Compound	Symmetry	System	Method	Remark	Result	lab value
Mg₉InSn₂	P4/mmm, no. 123	thallium at the indium position, site fraction 1/4	r²SCAN	-	lattice constant a 4.448 Å; lattice constant c 13.46 Å; mean distance from the doped site to its 12 nearest neighbours 3.163 Å; change in volume per atom 0.072 %	-
HfCoNiIn	F4̄3m, no. 216	-	r²SCAN	-	lattice constant a 6.259 Å; density 11.13 g/cm³; mean distance to the nearest neighbour 2.710 Å; mean distance from Hf to its 8 nearest neighbours 2.710 Å	-
GaAl₂P₃	P2₁, no. 4	lead at the gallium position, site fraction 1/4	r²SCAN	-	lattice constant a 3.912 Å; lattice constant b 6.399 Å; lattice constant c 10.33 Å; mean distance from the doped site to its 4 nearest neighbours 2.650 Å; change in volume per atom 3.504 %	-
La₆PtMg₂	P6̄2m, no. 189	-	GGA-PBEsol	-	lattice constant a 9.240 Å; lattice constant c 3.676 Å; density 6.582 g/cm³; mean distance to the nearest neighbour 3.195 Å; mean distance from La to its 2 nearest neighbours 3.170 Å	-
Mn₃Fe₂Co	-	slab model of the (010) surface, approximately 8 Å thick, indexed in the unit cell of the ordered structure	GGA-PBEsol	doubtful	lattice constant a 2.726 Å; lattice constant b 11.93 Å; mean distance to the nearest neighbour 2.338 Å; height between the outermost atoms 6.372 Å	-
Zr₃WN₆	Cmc2₁, no. 36	niobium at the tungsten position, site fraction 1/4	r²SCAN	-	lattice constant a 8.617 Å; lattice constant b 10.89 Å; lattice constant c 5.322 Å; mean distance from the doped site to its 4 nearest neighbours 1.932 Å; change in volume per atom -0.122 %	-
ordered In₀.₈Al₀.₂N	I4̄m2, no. 119	-	r²SCAN	-	lattice constant a 3.434 Å; lattice constant c 24.45 Å	-
Hf₆RuGa₂	P6̄2m, no. 189	-	r²SCAN	-	lattice constant a 7.830 Å; lattice constant c 3.317 Å	-
SrCO3	R32	-	r²SCAN	-	lattice constant a 5.158 Å; lattice constant c 9.464 Å; density 3.373 g/cm³; mean distance to the nearest neighbour 1.538 Å; mean distance from Sr to its 6 nearest neighbours 2.522 Å	SrCO3 (strontianite, Pnma): density = 3.785 g/cm³ (X-ray density from cell)
trigonal Na₃InCl₆	P3̄1c, no. 163	sulfur at the chlorine position, site fraction 1/24	HSE	-	lattice constant a 6.960 Å; lattice constant c 12.59 Å; mean distance from the doped site to its 4 nearest neighbours 2.867 Å; change in volume per atom 0.562 %	-
LaSb₂ (lanthanum diantimonide)	P2₁/c, no. 14	-	GGA-PBEsol	-	lattice constant a 4.463 Å; lattice constant b 7.272 Å; lattice constant c 11.46 Å; density 7.214 g/cm³; mean distance to the nearest neighbour 3.009 Å; β of the conventional cell 108.7 °	-
Ca₂Ir₄InGe₃	C222, no. 21	nickel at the iridium position (site 1 of 3), site fraction 1/12	r²SCAN	-	lattice constant a 5.930 Å; lattice constant b 5.912 Å; lattice constant c 10.59 Å; mean distance from the doped site to its 4 nearest neighbours 2.429 Å; change in volume per atom -0.611 %	-
TlSbO3	R-3	-	r²SCAN	-	lattice constant a 5.331 Å; lattice constant c 22.30 Å	a = 5.315, c = 21.514 Å (powder, X-ray diffraction)
Al4Ti2C5	R-3m	-	r²SCAN	-	lattice constant a 3.243 Å; lattice constant c 39.59 Å	-
CaMg6La	P-6m2	Ag substituting for Mg (site 1 of 2), 1 in 36	r²SCAN	doubtful: the cells may differ in a second way, such as a distortion that only some of them made, so their differences needn't come from the stated change	lattice constant a 7.023 Å; lattice constant c 5.145 Å; mean distance from the doped site to its 12 nearest neighbours 3.368 Å; change in volume per atom -0.546 %	-
SrSnTeO₆	P312, no. 149	germanium at the tin position, site fraction 1/6	r²SCAN	-	lattice constant a 5.278 Å; lattice constant c 5.380 Å; mean distance from the doped site to its 6 nearest neighbours 1.914 Å; change in volume per atom -1.292 %	-
Ba₂MnWO₆ (barium manganese tungstate)	I4/mmm, no. 139	-	GGA-PBEsol	not the ground state	lattice constant a 5.715 Å; lattice constant c 8.193 Å	-
CuZr₂Sb₃	P4̄m2, no. 115	-	GGA-PBEsol	-	lattice constant a 3.876 Å; lattice constant c 8.561 Å	a = 3.94, c = 8.697 Å (diffraction)
VIr₂Co	P4/mmm, no. 123	titanium at the vanadium position, site fraction 1/8	r²SCAN	-	lattice constant a 3.769 Å; lattice constant c 3.620 Å; mean distance from the doped site to its 12 nearest neighbours 2.659 Å; change in volume per atom 0.478 %	-
Ga₂Te₅ (digallium pentatelluride)	I4/m, no. 87	zirconium at the gallium position, site fraction 1/8	r²SCAN	-	lattice constant a 8.168 Å; lattice constant c 6.941 Å; mean distance from the doped site to its 4 nearest neighbours 2.789 Å; change in volume per atom 0.963 %	-
TiCoAl	Cmcm, no. 63	-	r²SCAN	-	lattice constant a 3.880 Å; lattice constant b 10.38 Å; lattice constant c 4.010 Å	-
Pd₁₂AuSn₃	P4/mmm, no. 123	cobalt at the palladium position (site 2 of 5), site fraction 1/24	r²SCAN	-	lattice constant a 4.000 Å; lattice constant c 15.84 Å; mean distance from the doped site to its 12 nearest neighbours 2.784 Å; change in volume per atom -0.428 %	-
NbVC	C2/m	-	r²SCAN	-	lattice constant a 10.78 Å; lattice constant b 3.018 Å; lattice constant c 5.225 Å	-
TaGeTe₄	-	nanosheet	r²SCAN	-	lattice constant a 3.850 Å; lattice constant b 10.94 Å; height between the outermost atoms 7.223 Å	-